{"formula": "copper(I) dicyanamide", "sg": "Cmcm", "xc": "DFT-HSE06", "computed band gap [eV]": 3.46}
{"formula": "TiP2S6", "sg": "Fdd2", "xc": "DFT-HSE06", "computed band gap [eV]": 2.33}
{"formula": "Be2 Cl6 Mg1", "sg": "C2", "xc": "DFT-HSE06", "computed band gap [eV]": 7.23}
{"formula": "As2 Ge4 Te7", "sg": "R3̄m", "xc": "DFT-HSE06", "computed band gap [eV]": 0.32}
{"formula": "Cr1 Cu2 Ga1 O4", "sg": "P3̄m1", "xc": "r²SCAN+rVV10", "computed band gap [eV]": 1.64, "experimental value": "CuGa0.5Cr0.5O2 (alloy, rhombohedral delafossite, R-3m): band gap 2.79 eV (film, 300 K, UV-Vis transmittance)"}
{"formula": "Sb3O5F3", "sg": "P1", "xc": "r²SCAN+D4", "computed band gap [eV]": 2.65}
{"formula": "PtSnS", "sg": "Pmn21", "xc": "r²SCANh", "computed band gap [eV]": 0.44}
{"formula": "I6 Ir2 Na3 Y4", "sg": "Pm", "xc": "r²SCAN+rVV10", "computed band gap [eV]": 0.00}
{"formula": "Al5 B4 Hf1 Mg2", "sg": "P6̄m2", "xc": "DFT-PBEsol", "computed band gap [eV]": 0.00}
{"formula": "B1 O2 Se1 Y1", "sg": "Cmc2₁", "xc": "DFT-HSE06", "computed band gap [eV]": 3.28, "experimental value": "band gap 3.45 eV (optical)"}
{"formula": "rubidium telluride", "sg": "P6₃/mmc", "xc": "DFT-HSE06", "computed band gap [eV]": 2.18, "experimental value": "Rb2Te (phase not stated): band gap 3.3 eV"}
{"formula": "C3 In1 Ti4", "sg": "R3̄m", "xc": "DFT-r2SCAN", "computed band gap [eV]": 0.00}
{"formula": "Ba2 Cs1 Lu1 S4", "sg": "Cmmm", "xc": "DD-r²SCANH with spin-orbit coupling", "computed band gap [eV]": 3.57}
{"formula": "HfOsP", "sg": "P-62m", "xc": "DFT-r2SCAN", "computed band gap [eV]": 0.00, "experimental value": "band gap 0 eV (a metal, no gap)"}
{"formula": "WO₂Cl₂·H₂O", "sg": "Pmn2₁", "xc": "r²SCAN+rVV10", "computed band gap [eV]": 2.72}
{"formula": "sodium hydrogen selenide", "sg": "P2₁/m", "xc": "DFT-HSE06", "computed band gap [eV]": 3.64}
{"formula": "lithium hexafluoroniobate", "sg": "R3̄", "xc": "DFT-HSE06", "computed band gap [eV]": 7.63}
{"formula": "Ba2 H3 I1 O3", "sg": "P6̄2m", "xc": "DD-r²SCANH with spin-orbit coupling", "computed band gap [eV]": 5.01}
{"formula": "Cd1 K1 Sb1", "sg": "Pnma", "xc": "HSE06+D3", "computed band gap [eV]": 0.92}
{"formula": "thallium triiodide", "sg": "C2/m", "xc": "DFT-HSE06", "computed band gap [eV]": 1.67}
{"formula": "Al3 Ca1 Pd2", "sg": "P6/mmm", "xc": "r²SCAN+rVV10", "computed band gap [eV]": 0.00}
{"formula": "LiAsO3", "sg": "Pnma", "xc": "DFT-r2SCAN", "computed band gap [eV]": 2.49}
{"formula": "Br3 In3 Se1", "sg": "P2₁", "xc": "DFT-HSE06", "computed band gap [eV]": 1.92}
{"formula": "zinc cyanamide", "sg": "I4̄m2", "xc": "DFT-HSE06", "computed band gap [eV]": 4.27, "experimental value": "ZnCN2 (I-42d): band gap 4.32 eV (indirect gap)"}
{"formula": "Zn2SiH2F6", "sg": "Cmce", "xc": "HSE06+D3", "computed band gap [eV]": 5.96}
{"formula": "K1 O2 Sc1", "sg": "P6₃/mmc", "xc": "DFT-HSE06", "computed band gap [eV]": 5.49}
{"formula": "Al1 Co1 O8 V2", "sg": "Cm", "xc": "DFT-PBE", "computed band gap [eV]": 0.78}
{"formula": "Cl2 Si1 Y2", "sg": "P6₃mc", "xc": "DFT-HSE06", "computed band gap [eV]": 0.35}
{"formula": "TlCuPdSe5", "sg": "P21/m", "xc": "an optimally tuned hybrid with spin-orbit coupling", "computed band gap [eV]": 1.31}
{"formula": "Na1 Nb1 O5 Si1", "sg": "Cc", "xc": "DD-r²SCANH with spin-orbit coupling", "computed band gap [eV]": 6.18}
{"formula": "Bi1 Br6 Cs2 Na1", "sg": "I4/m", "xc": "DFT-HSE06", "computed band gap [eV]": 3.97}
{"formula": "In1 S2 Zr1", "sg": "P6̄m2", "xc": "DFT-r2SCAN", "computed band gap [eV]": 0.00}